{"formula": "CaNi₂Ga", "sg": "P6₃/mmc", "xc": "r2SCAN", "volume [Å³/atom]": 18}
{"formula": "KAg₂PSe₄", "sg": "I4̄2m", "case": "fixed KAg₂PS₄ cell", "xc": "CAM-B3LYP+SOC", "calculated band gap [eV]": 4.6}
{"formula": "MoInO₄", "sg": "Cmmm", "xc": "PBEsol+DMFT", "largest lasting moment of a d shell in the paramagnet [μB]": 0.929, "largest instantaneous moment of a d shell [μB]": 1.650}
{"formula": "ordered Mg₀.₇₅Zn₀.₂₅O", "sg": "P6̄m2", "case": "biaxially strained by +1.5% in the (0001) plane, cell otherwise fixed", "xc": "HSE06", "calculated band gap [eV]": 3.9}
{"formula": "Pb₇S₅SeTe", "sg": "R3m", "xc": "MACE-MPA-0 (machine-learned potential)", "formation energy [eV/atom]": -0.5}
{"formula": "La2In2TeSe3", "sg": "Pm", "xc": "r2SCAN", "remark": "without LO-TO splitting", "highest zone-center phonon [cm-1]": 184}
{"formula": "FePb", "sg": "Cmmm", "xc": "HSE06", "calculated band gap [eV]": 0.0}
{"formula": "CoPt2Ni", "sg": "P-1", "xc": "PBEsol+DMFT", "calculated band gap [eV]": 0.0}
{"formula": "Y2InBiO7", "sg": "Ama2", "xc": "SevenNet-0 (machine-learned potential)", "formation energy [eV/atom]": -2.3}
{"formula": "SrPd₂Sb", "sg": "R3̄m", "xc": "HSE06", "calculated band gap [eV]": 0.0}
{"formula": "MgPb3Sn2Te6", "sg": "C2/m", "case": "at 8 GPa", "xc": "HSE06", "longest distance from Mg to its first shell of neighbours [Å]": 2.926, "change in volume [%]": -12.75}
{"formula": "ordered In₀.₇₅Ga₀.₂₅As₀.₂₅Sb₀.₇₅", "sg": "Pm", "xc": "SOGGA", "volume [Å³/atom]": 31}
{"formula": "TiPdPtIn", "sg": "F-43m", "xc": "LDA", "volume [Å³/atom]": 16}
{"formula": "LiTaIrGa", "sg": "F-43m", "xc": "PET-OMat-S (machine-learned potential)", "lowest optical phonon at the zone centre (negative if imaginary) [cm⁻¹]": 167.2, "mean lattice thermal conductivity at 300 K [W/(m K)]": 20.19, "mean lattice thermal conductivity at 300 K with a single isotope of each element [W/(m K)]": 20.65}
{"formula": "RhCuTe4", "sg": "P2/m", "case": "-1.6% uniaxial strain along [100]", "xc": "HSEsol", "volume [Å³/atom]": 24}
{"formula": "ordered W₀.₅Mo₀.₅O₃", "sg": "R3m", "case": "-1% uniaxial deformation along [0001]", "xc": "mBEEF", "calculated smallest direct gap [eV]": 2.480}
{"formula": "Zn2CdHgS3Se", "sg": "Pm", "xc": "PBEsol", "lowest optical phonon at the zone centre (negative if imaginary) [cm⁻¹]": 26.22}
{"formula": "La₃Zn₂Ge", "sg": "P4/mmm", "xc": "r2SCAN", "formation energy [eV/atom]": -0.5}
{"formula": "ordered Hg₀.₂Cd₀.₈Se₀.₂Te₀.₈", "sg": "R3m", "case": "+1.5% equibiaxial strain in (0001)", "xc": "PBEsol", "volume [Å³/atom]": 34}
{"formula": "K₄ZnNiSe₄", "sg": "C2/m", "xc": "HSE06", "remark": "doubtful: the cell and its end members may not have kept one structure", "energy of mixing from K2NiSe2 and K2ZnSe2 in the Immm structure [meV/atom]": 4.701}
{"formula": "SrTiO₃ (STO)", "sg": "R3̄", "experiment": "SrTiO3 (Pm-3m): volume 11.91 Å³/atom (diffraction)", "xc": "r2SCAN+D3(BJ)-ATM", "volume [Å³/atom]": 13}
{"formula": "Ti₃Rh₂CoAl₃", "sg": "P6̄2m", "xc": "PBEsol+SOC", "magnetic moment [μB/atom]": 0.0}
{"formula": "Ca₃SeSi₃", "sg": "Cmmm", "xc": "r2SCAN", "volume [Å³/atom]": 32}
{"formula": "ScAlO3", "sg": "R32", "experiment": "ScAlO3 (perovskite, Pnma): longitudinal speed of sound 10.08 km/s (isotropic aggregate value), transverse speed of sound 5.72 km/s (isotropic aggregate value)", "xc": "PBEsol", "elastic constant C33 [GPa]": 320.7, "elastic constant C44 [GPa]": 103.1, "Poisson's ratio (Hill average)": 0.285, "longitudinal speed of sound in a polycrystal [km/s]": 9.413, "transverse speed of sound in a polycrystal [km/s]": 5.159, "elastic Debye temperature [K]": 794.1}